Simulation summary

Ge2HfSi2Ti3 in Pm, P = 3 GPa; DFT-PBEsol; cell parameter a 5.065 Å; lattice constant b 3.675 Å; unit cell dimension c 6.594 Å; density ρ 7.082 g/cm^3; ⟨d_NN⟩ 2.518 Å; shortest bond length from Si to its first coordination sphere 2.460 Å
Mg3O5Zn2 in C2/m; DFT-PBE; cell parameter a 10.05 Å; lattice constant b 3.031 Å; unit cell dimension c 7.416 Å; density ρ 4.791 g/cm^3; ⟨d_NN⟩ 2.129 Å; angle between the a and c axes of the conventional cell 119.5 degrees
Dy5In4Ni2 in Pbam; DFT-PBE; cell parameter a 7.990 Å; lattice constant b 17.88 Å; unit cell dimension c 3.609 Å; vs experimental value: a = 7.877, b = 17.842 Å (X-ray diffraction, on the paper's own axes)
PbSe5Sn4 in I4/mmm, +1.2% isotropic strain within the (001) plane; DFT-PBEsol; cell parameter a 4.277 Å; unit cell dimension c 29.84 Å; density ρ 6.551 g/cm^3; ⟨d_NN⟩ 2.964 Å; shortest bond length from Sn to its first coordination sphere 2.944 Å; maximum first-shell bond length around tin 3.025 Å
Pb2InNbO6 in Amm2, -1% biaxial strain in the (100) plane; DFT-PBE; cell parameter a 8.212 Å; lattice constant b 5.959 Å; unit cell dimension c 6.103 Å; density ρ 7.985 g/cm^3; ⟨d_NN⟩ 2.047 Å; shortest bond length from O to its first coordination sphere 1.852 Å
PtRu3 in Imm2, +2.25% isotropic strain within the (001) plane; DFT-r2SCAN; cell parameter a 2.790 Å; lattice constant b 8.864 Å; unit cell dimension c 4.652 Å; density ρ 14.38 g/cm^3; ⟨d_NN⟩ 2.695 Å; shortest bond length from Ru to its first coordination sphere 2.694 Å
AlGaIn2O6 in Cm, -1.2% isotropic strain within the (100) plane; DFT-r2SCAN; cell parameter a 12.45 Å; lattice constant b 3.158 Å; unit cell dimension c 5.876 Å; density ρ 6.101 g/cm^3; ⟨d_NN⟩ 1.911 Å; shortest bond length from Al to its first coordination sphere 1.759 Å
ZrTi3O8 in Cm, +2% biaxial strain in the (010) plane; DFT-PBEsol; cell parameter a 10.76 Å; lattice constant b 3.774 Å; unit cell dimension c 7.802 Å; density ρ 4.069 g/cm^3; ⟨d_NN⟩ 1.925 Å; shortest bond length from Ti to its first coordination sphere 1.867 Å
FeCoB in Cm, -0.8% uniaxial strain along [010]; DFT-PBEsol; cell parameter a 7.087 Å; lattice constant b 4.111 Å; unit cell dimension c 7.003 Å; density ρ 8.176 g/cm^3; ⟨d_NN⟩ 2.092 Å; shortest bond length from B to its first coordination sphere 2.028 Å
SnGeSi2O8 in P3m1; DFT-r2SCAN; cell parameter a 5.551 Å; unit cell dimension c 9.183 Å; density ρ 2.544 g/cm^3; ⟨d_NN⟩ 1.647 Å
Cd2MgTe3 in P3m1, +1% isotropic strain within the (0001) plane; DFT-PBEsol; cell parameter a 4.630 Å; unit cell dimension c 11.10 Å; density ρ 5.095 g/cm^3; ⟨d_NN⟩ 2.805 Å; shortest bond length from Te to its first coordination sphere 2.791 Å; maximum first-shell bond length around tellurium 2.825 Å
Bi4GeTe7 in P-3m1; rev-vdW-DF2; cell parameter a 4.389 Å; unit cell dimension c 23.99 Å; density ρ 7.477 g/cm^3; ⟨d_NN⟩ 3.083 Å; vs experimental value: a = 4.352, c = 23.925 Å (hexagonal), density 7.638 g/cm³ (trigonal, calculated from lattice parameters)
Ga3V3N8 in P-6, +1% biaxial strain in the (0001) plane; DFT-PBEsol; cell parameter a 8.219 Å; unit cell dimension c 3.113 Å; density ρ 4.323 g/cm^3; ⟨d_NN⟩ 1.796 Å; shortest bond length from Ga to its first coordination sphere 1.845 Å; maximum first-shell bond length around gallium 2.002 Å
Ge5N8Si in Pm; DFT-PBEsol; cell parameter a 8.008 Å; lattice constant b 3.067 Å; unit cell dimension c 8.023 Å; density ρ 4.892 g/cm^3; ⟨d_NN⟩ 1.815 Å; angle between the a and c axes of the conventional cell 119.9 degrees
GeO8Zr3 in I-42m; DFT-PBE; cell parameter a 5.049 Å; unit cell dimension c 10.58 Å; density ρ 5.838 g/cm^3; ⟨d_NN⟩ 1.962 Å; vs experimental value: a = 5.005, c = 10.55 Å (neutron diffraction)
Na2NiO4Ti in P2/m; DFT-PBE; cell parameter a 5.233 Å; lattice constant b 3.041 Å; unit cell dimension c 5.677 Å; density ρ 4.191 g/cm^3; ⟨d_NN⟩ 2.096 Å; angle between the a and c axes of the conventional cell 108.3 degrees; vs experimental value: Na2NiO4Ti (NaFeO2 type, R-3m): density 4.29 g/cm³ (X-ray density)
C2GeSi3 in I-4m2, -1.5% isotropic strain within the (001) plane; DFT-PBEsol; cell parameter a 3.204 Å; unit cell dimension c 15.00 Å; density ρ 3.902 g/cm^3; ⟨d_NN⟩ 1.972 Å; shortest bond length from Si to its first coordination sphere 1.899 Å; maximum first-shell bond length around silicon 1.916 Å
In2N5Sc2Y in Immm, -0.8% isotropic strain within the (001) plane; DFT-PBE; cell parameter a 3.275 Å; lattice constant b 4.670 Å; unit cell dimension c 16.55 Å; density ρ 6.280 g/cm^3; ⟨d_NN⟩ 2.282 Å; shortest bond length from N to its first coordination sphere 2.230 Å
Co4Fe5Pd in P4/m; DFT-PBEsol; cell parameter a 6.373 Å; unit cell dimension c 2.816 Å; density ρ 9.019 g/cm^3; ⟨d_NN⟩ 2.435 Å; shortest bond length from Pd to its first coordination sphere 2.573 Å; maximum first-shell bond length around palladium 2.816 Å
LiNbSe3 in R-3c, P = 2 GPa; DFT-r2SCAN; cell parameter a 6.720 Å; unit cell dimension c 16.84 Å; density ρ 5.093 g/cm^3; ⟨d_NN⟩ 2.499 Å; shortest bond length from Li to its first coordination sphere 2.486 Å; maximum first-shell bond length around lithium 2.486 Å
Li5O5Sb in C2/m, ε_[001] = -1.5%, uniaxial; DFT-PBEsol; cell parameter a 9.678 Å; lattice constant b 4.034 Å; unit cell dimension c 5.718 Å; density ρ 3.706 g/cm^3; ⟨d_NN⟩ 1.958 Å; shortest bond length from Li to its first coordination sphere 1.926 Å; vs experimental value: Li5O5Sb (C2/m): a = 9.724, b = 3.984, c = 5.792 Å (powder neutron diffraction, on the paper's own axes)
Al4In2N5Sb in P3m1, P = 2 GPa; rev-vdW-DF2; cell parameter a 3.184 Å; unit cell dimension c 19.39 Å; density ρ 5.162 g/cm^3; ⟨d_NN⟩ 2.017 Å; shortest bond length from In to its first coordination sphere 2.063 Å; maximum first-shell bond length around indium 2.257 Å
CdN2Si in R3m; DFT-PBE; cell parameter a 3.160 Å; unit cell dimension c 17.29 Å; density ρ 5.615 g/cm^3; ⟨d_NN⟩ 1.843 Å
In4TeSeS2, sheet; DFT-PBE; cell parameter a 4.083 Å; lattice constant b 7.033 Å; ⟨d_NN⟩ 2.615 Å; thickness between the outermost atoms 5.646 Å